Computed values

Zn2YIn3Ge2N8 in C2 by HSE06 → calculated VBM–CBM gap 1.9 eV
Cs1 F6 Mg1 Mn1 Rb1 in Pmmm, No. 47 by PBEsol (remark: doubtful) → average electron effective mass 3.79 m_0
Ca-In-Ga compound CaIn₂Ga₂ in I4/mmm, No. 139, neutral antisite indium on the gallium sublattice, 25-atom host supercell by HSE12 → near-Fermi-level density of states (DOS, window half-width ≈ 0.4 eV) 0.217 states/eV per atom
YbOBr (ytterbium oxybromide) in P4/nmm, No. 129, two-dimensional structure, 2-layer-thick film by vdW-DF2 (remark: 4f levels left out) → electron affinity (EA) 3.5 eV
Ta₂Si (ditantalum silicide) in I4/mcm, No. 140, palladium substituting for silicon, 1 out of 8 by optB88-vdW → near-Fermi-level density of states (DOS, window half-width ≈ 0.4 eV) 0.607 states/eV per atom
W3B2 in P4/mbm, (101) surface, 9.7 Å film by r2SCAN → E_vac − EF 4.2 eV
CuAlSnSe₄ (copper aluminum tin selenide) in I4̄, No. 82, bromine substituting for selenium, 1 out of 20 by r2SCAN+D3(BJ)-ATM → total spin moment per cell 1 μ_B, largest single-site spin moment (m_max) 0.185 μ_B
Li2NbO3 in C2/m, (010) surface, 4.4 Å film by BEEF-vdW → calculated VBM–CBM gap 2.5 eV
MgCdZnSe3 in Imm2, (010) surface, 6.2 Å film by PBEsol+D3(BJ) → electron affinity (EA) 3.9 eV
Ti-Ni-Cu compound TiNi₂Cu in Pmmn, No. 59, (100) face, 4.2 Å thick film by HSE06 → near-Fermi-level density of states (DOS, window half-width ≈ 0.2 eV) 0.369 states/eV per atom
Nb4B2SnS in P-6m2 by HSE06 → near-Fermi-level density of states (DOS, window half-width ≈ 0.2 eV) 0.315 states/eV per atom
C1 N1 Nb1 Ti1 in P4mm, No. 99, neutral vacant titanium site (next to 5 C and 1 N), pure-element reservoirs, 32-atom supercell by rSCAN (remark: doubtful: it includes the strain energy of another functional's geometry) → formation energy E_f 4.7 eV
At1 O6 Rh1 Sr1 in P312, No. 149, (112̄0) face, 5.4 Å thick film by PBEsol → electron affinity (EA) 4.6 eV
face-centered cubic cobalt, substitutional hafnium, 3.7% Hf-doped by PBEsol → near-Fermi-level density of states (DOS, window half-width ≈ 0.4 eV) 1.142 states/eV per atom, degree of spin polarisation around EF -59.11 %, total spin moment per cell 39.29 μ_B, largest single-site spin moment (m_max) 1.673 μ_B
In7GaTe3Se5 in P3m1, neutral Te-on-In antisite (site 2 of 7), 48-atom cell, from the pure elements by rVV10 → formation energy E_f 1.8 eV
B20 ruthenium monosilicide, tellurium substituting for ruthenium, 1 out of 16 by PBEsol0 (remark: doubtful) → calculated largest gap near EF 0.213 eV, calculated electronic gap between occupied and empty levels 0.000 eV, total spin moment per cell 0.250 μ_B, largest single-site spin moment (m_max) 0.109 μ_B [lab value: undoped RuSi (P213): band gap 0.31 eV (activated resistivity)]
Fe2Al in I4/mmm, (100) surface, 4.3 Å film by HSE06 → total magnetic moment per atom 2.0 μB/atom
LaNi₆Si₄ (lanthanum nickel silicide) in P6̄m2, No. 187, neutral vacant silicon site (9-fold site), 33-atom host supercell by HSE06 → near-Fermi-level density of states (DOS, window half-width ≈ 0.4 eV) 0.407 states/eV per atom
C4 Cu1 K3 N4 in R3c, No. 161, neutral vacant copper site, 48-atom host supercell by PBEsol → total spin moment per cell 1 μ_B, largest single-site spin moment (m_max) 0.226 μ_B
Sc-Pt-Ag compound Sc₄Pt₂Ag in R3̄m, No. 166, (0001) face, 7.4 Å thick film by EV93 → E_vac − EF 2.4 eV
Sc₄Si₃ (scandium silicide) in I4̄3d, No. 220 by HSE06 → near-Fermi-level density of states (DOS, window half-width ≈ 0.4 eV) 0.369 states/eV per atom
Sb5 Sc1 Se6 Te3 in Cm, No. 8, two-dimensional structure, 1 layer thick by PET-OMAD-S+D3(BJ) (machine-learned potential) → formation energy -0.3 eV/atom
Ge1 Ru4 Si2 Ti1 in Pmmm, No. 47 by r2SCAN → mean atomic volume 13 Å³ per atom
orthorhombic KCNS by r2SCAN → calculated VBM–CBM gap 4.5 eV
CaAg₄P₂ (calcium silver phosphide) in P4₂/mnm, No. 136, (001) face, 4.1 Å thick film by PBEsol → E_surf 0.9 J/m^2
La3InO in R-3m, Si substituting for In, 1 in 7 by r2SCAN → near-Fermi-level density of states (DOS, window half-width ≈ 0.4 eV) 0.711 states/eV per atom
Fe-Ni compound FeNi₂ in P6̄2m, No. 189 by r2SCAN → total magnetic moment per atom 1.4 μB/atom [lab value: FeNi2 (alloy, Fm-3m): saturation moment per atom 1.444 μB (2 K, SQUID)]
AuCu3 in Pmmm, (110) surface, 8.6 Å film by r2SCAN → E_vac − EF 4.9 eV
Nb-Co-Rh compound Nb₆CoRh in Pm3̄, No. 200 by LDA → near-Fermi-level density of states (DOS, window half-width ≈ 0.4 eV) 0.997 states/eV per atom
SO3 in P21/c, Cu substituting for S, 12.5% Cu by r2SCAN+rVV10 → calculated largest gap near EF 3.712 eV, calculated electronic gap between occupied and empty levels 0.233 eV
YNiSiN, (100) film, about 7 Å thick (on the ordered crystal's own axes), with Fe for the outermost Ni by HSE06 → near-Fermi-level density of states (DOS, window half-width ≈ 0.2 eV) 0.135 states/eV per atom, degree of spin polarisation around EF 98.88 %, largest single-site spin moment (m_max) 2.812 μ_B
RhAsP in P21/c, (001) surface, 11.0 Å film by HSEsol → calculated VBM–CBM gap 0.0 eV